[PBEsol] Cu3PSe4 (P-43m), -1% biaxial strain in the (001) plane: lowest optical phonon at the zone centre (negative if imaginary) = 56.16 cm⁻¹
[GFN1-xTB (tight binding)] orthorhombic SiC (Imm2), at p = 4 GPa (remark: without LO-TO splitting): highest zone-center phonon = 856 cm⁻¹; vs experiment: SiC (3-layer polytype, F-43m) at ambient pressure: highest zone-centre phonon 795 cm⁻¹ (Raman)
[LDA] InAlBP3 (P3m1) (remark: doubtful: the gap is so narrow that the bands may be inverted): electron effective mass = 0.24 electron masses
[HSE06] orthorhombic ScTi3N4 (Cmmm): calculated band gap = 0.0 eV
[r2SCAN] orthorhombic RaAu2Br6 (Immm): volume = 33 Å³ per atom
[LDA] tetragonal Cd5S3Se2 (I-4m2), [001] axis strained uniaxially by +2%: energy relative to the unstrained cell = 0.800 meV/atom, uniaxial stress, positive in tension = 0.537 GPa
[LDA] tetragonal W2IrCo (I4/mmm): formation energy = -0.2 eV per atom
[LDA] monoclinic GaAl3P3Sb (Cm), -3% strain along [010], no Poisson relaxation: energy relative to the unstrained cell = 9.112 meV/atom, uniaxial stress, positive in tension = -4.570 GPa
[PBEsol] CdPb3Sn2S6 (Pm): shortest distance from Sn to its first shell of neighbours = 2.691 Å, longest distance from Sn to its first shell of neighbours = 3.163 Å
[LDA] tetragonal ZnSnBi2 (I-42d) (remark: doubtful: it includes the strain energy of another functional's geometry): formation energy = 0.1 eV per atom
[r²SCAN+SOC] orthorhombic ScTaB4 (Immm): density of states within about 0.2 eV of the Fermi level = 0.119 states/eV per atom
[LDA] Ga7As6Sb (I-4m2) (remark: doubtful: it includes the strain energy of another functional's geometry): formation energy = -0.3 eV per atom
[HSE06] TiTaV2Ge2 (P4mm): bulk modulus = 191 GPa
[LDA] trigonal Na2LiRhH6 (P-3m1): static dielectric constant = 7
[PET-OMAD-S (machine-learned potential)] LaPd2Al (R-3m) (remark: without LO-TO splitting): highest zone-center phonon = 274 cm⁻¹
[HSE06] CsK2RbAu2P2 (Pm), +1% biaxial strain in the (001) plane: calculated band gap = 1.5 eV
[PBEsol] cubic Ru7Co (Fm-3m) (remark: without LO-TO splitting): highest zone-center phonon = 218 cm⁻¹
[HSE06] orthorhombic NiAg3 (Pmmm) (remark: without LO-TO splitting): highest zone-center phonon = 195 cm⁻¹
[MACE-MPA-0+D3(BJ) (machine-learned potential)] rhombohedral RbK2LaBr6 (R3): lowest optical phonon at the zone centre (negative if imaginary) = 34.52 cm⁻¹
[HSE03] tetragonal ZrTiRh (P4/nmm): lowest optical phonon at the zone centre (negative if imaginary) = 92.65 cm⁻¹
[r2SCAN] rhombohedral NaAlSe2 (R-3m): volume = 21 Å³ per atom; vs experiment: NaAlSe2 (C2/c): volume 24.88 Å³/atom (diffraction)
[r2SCAN] monoclinic Ca6SeSTe4 (C2/m), fixed Sr6SeSTe4 cell: lowest optical phonon at the zone centre (negative if imaginary) = 52.69 cm⁻¹, mean electronic relative permittivity = 5.285, long-wavelength refractive index (mean over directions) = 2.299
[PET-MAD-S 1.6 (machine-learned potential)] CuAlBr4 (I-4): volume = 30 Å³ per atom; vs experiment: CuAlBr4 (P-42c): volume 29.04 Å³/atom (293 K, diffraction)
[SevenNet-l3i5 (machine-learned potential)] Y6CoO12 (R-3) (remark: without LO-TO splitting): highest zone-center phonon = 583 cm⁻¹
[PET-OMat-S (machine-learned potential)] cubic Ca4Co (Pm-3m): formation energy = 0.1 eV per atom
[SevenNet-l3i5 (machine-learned potential)] Ta4CN (I-4m2): formation energy = -0.6 eV per atom
[r²SCAN+rVV10] trigonal Ir2Ni (P-3m1), [11-20] axis strained uniaxially by +2%: volume = 13 Å³ per atom
[HSE06] orthorhombic NbNiAl2 (Pmmn), fixed NbNiCu2 cell: calculated band gap = 0.0 eV
[TASK] Fr4Au4Se3S (Imm2), at 3 GPa: calculated band gap = 2.8 eV
[r²SCAN+D4] tetragonal NaCuC2 (P4/mmm), +1% strain along [100], no Poisson relaxation (remark: without LO-TO splitting): highest zone-center phonon = 2003 cm⁻¹
[HSE06] rhombohedral BaPd2Ge (R-3m) (remark: without LO-TO splitting): highest zone-center phonon = 190 cm⁻¹
[r²SCAN+D3(BJ)] Sn3SSe3Te2 (P3m1): density of states within about 0.2 eV of the Fermi level = 0.171 states/eV per atom